First-principles data

Formula	Symmetry	Case	Functional	Remark	Result	experiment
Ta2Nb7	C2/m	-	GGA-PBEsol	-	elastic Debye temperature θ_D 249.9 K	-
Ti3Fe4Ga	P4/mmm	+3% biaxial strain in the (001) plane	r²SCAN	doubtful	density of states N(E) averaged over approximately E_F ± 0.2 eV 0.514 states/eV per atom	-
A15 PtCr₃	Pm-3n, no. 223	(111) biaxial strain, ε = +2.25%	GGA-PBEsol	-	average volume per atom 12 Å^3/atom	unstrained PtCr3 (Pm-3n): volume = 13.03 Å³/atom (diffraction)
hexagonal lithium peroxide	P6₃/mmc, no. 194	initialized in the P63/mmc phase	SevenNet-l3i5 (machine-learned potential)	-	average volume per atom 8 Å^3/atom	volume = 8.47 Å³/atom (diffraction)
Ba2PBr	R-3m	-	GGA-PBEsol	-	average electron effective mass 0.45 mₑ	-
trigonal Pb-Bi compound Pb₇Bi₂	P-31m, no. 162	-2.4% biaxial strain in (0001), no Poisson relaxation	r2SCAN+SOC	doubtful: the k-mesh, or the interpolation on it, may be too coarse	density of states N(E) averaged over approximately E_F ± 0.2 eV 0.633 states/eV per atom; strain energy per atom 11.45 meV atom⁻¹; average in-plane stress (σ_xx + σ_yy)/2 (tensile > 0) -2.574 GPa	-
rhombohedral Lu6MoO12	R-3	-	PBEsol0	without LO-TO splitting	top zone-centre optical mode 812 cm⁻¹	-
orthorhombic Au-Zn-Ga compound Au₆ZnGa	Cmmm, no. 65	-	r²SCAN	-	ΔH_f -0.1 eV/atom	-
rhombohedral platinum	R-3m, no. 166	-	rev-vdW-DF2	-	density of states N(E) averaged over approximately E_F ± 0.2 eV 1.891 states/eV per atom; avg. Fermi velocity v_F 3.422 10⁵ m/s	-
MnNi6Ga	P4/mmm	-2.4% uniaxial strain along [001], other dimensions held	LAK	-	density of states N(E) averaged over approximately E_F ± 0.2 eV 0.413 states/eV per atom; spin polarization near the Fermi level -25.72 %; maximum site-projected spin moment 3.676 μ_B	-
MoCrIr6	P4/mmm	-3% uniaxial strain along [100]	r²SCAN	-	density of states N(E) averaged over approximately E_F ± 0.2 eV 0.598 states/eV per atom; spin polarization near the Fermi level 45.36 %; maximum site-projected spin moment 2.780 μ_B	-
C7H3IN4	P21	-	r2SCAN+D3(BJ)	-	a 4.336 Å; unit cell dimension b 6.903 Å; length of lattice vector c 13.22 Å; ρ 2.285 g/cc; average nearest-neighbour interatomic distance 1.262 Å; conventional-cell β 97.30 °	a = 4.325, b = 6.907, c = 13.398 Å (100 K, X-ray diffraction, on the paper's own axes)
orthorhombic C₅BCl₂MnO₅	Fdd2, no. 43	under 3 GPa	rVV10	-	average volume per atom 14 Å^3/atom	C5BCl2MnO5 (Fdd2) at ambient pressure: volume = 17.30 Å³/atom (173 K, diffraction)
perovskite NiLaO₃	R-3c, no. 167	-	MACE-MPA-0 (machine-learned potential)	-	average volume per atom 12 Å^3/atom	volume = 11.25 Å³/atom (diffraction)
monoclinic Sr-Zn-Sn compound SrZn₂Sn₂	P2₁/m, no. 11	-	HSE	-	ΔH_f -0.4 eV/atom	-
monoclinic cadmium pyroniobate	C2/m, no. 12	-	HSE06+BSE	-	binding energy of the lowest zero-momentum exciton 0.890 eV; lowest dipole-allowed exciton energy 4.010 eV; RI at 589 nm (incl. excitons) 2.054	-